When triclinic Ag5Cu2Au in P1 is calculated with MACE-MPA-0 (machine-learned potential), the transverse wave speed cT in a polycrystalline solid is 1.573 km/s and the Debye characteristic temperature from elastic data is 206.9 K.

When hexagonal Y3AuZn2Al3 in P-62m is calculated with DFT (r2SCAN), the density is 6.141 g/cm^3, the average nearest-neighbor distance is 2.804 Å, the lattice parameter along the a axis is 7.033 Å, the cell length c is 4.263 Å and the Au-site bond length averaged over the 9 nearest neighbours is 2.802 Å.

When rhombohedral MgLa2SiO6 in R-3 is calculated with DFT (PBEsol), the incompressibility is 176 GPa.

When tetragonal Fe4PtPd3 in P4/mmm (lattice fixed to that of Fe4CoPd3) is calculated with PBEsol+DMFT, the maximum long-time d-shell magnetic moment in the paramagnetic phase is 2.730 μ_B and the max. d-shell μ_inst is 2.886 μ_B.

We ran GW (G0W0 from r2SCAN) on skippenite (Bi2Se2Te) in R-3m and found that its calculated energy gap is 1.1 eV. Experiment gives Bi2Se2Te (alloy, R-3m) a band gap of 0.25 eV (ARPES at 10-80 K).

We ran r2SCAN+SOC on orthorhombic Sc2AlSi2 in Immm and found that its density of states N(E) averaged over approximately EF ± 0.2 eV is 0.460 states/eV per atom.

When orthorhombic PtPdNi3 in Imm2 is calculated with MACE-MPA-0 (machine-learned potential), the G_VRH is 71.77 GPa, the Young's modulus (Voigt–Reuss–Hill average) is 192.3 GPa, the Poisson's ratio (Voigt–Reuss–Hill average) is 0.340, the longitudinal sound velocity vl (polycrystalline) is 4.916 km/s, the transverse wave speed cT in a polycrystalline solid is 2.421 km/s and the Debye characteristic temperature from elastic data is 344.6 K.

When HfZr2Ru4Ge2Si2 in Immm is calculated with PET-OMat-S (machine-learned potential), the incompressibility is 180 GPa.

We ran MS-PBEl on CSe2 in Pa-3 (at 1.5 GPa) and found that its orientationally averaged effective hole mass (harmonic average) is 0.936 m_0.

We ran DFT-LDA on tetragonal Rb2InH5 in P4/mmm and found that its enthalpy of formation is -0.3 eV/atom.

We ran DFT (r2SCAN) on rhombohedral Zr2PbB in R-3m (lattice fixed to that of Zr2GaB) and found that its average nearest-neighbor distance is 2.499 Å and its Pb-site bond length averaged over the 6 nearest neighbours is 2.957 Å.

We ran r2SCAN+D3(BJ) on monoclinic KrF3 in P21/c and found that its average volume per atom is 16 Å3/atom.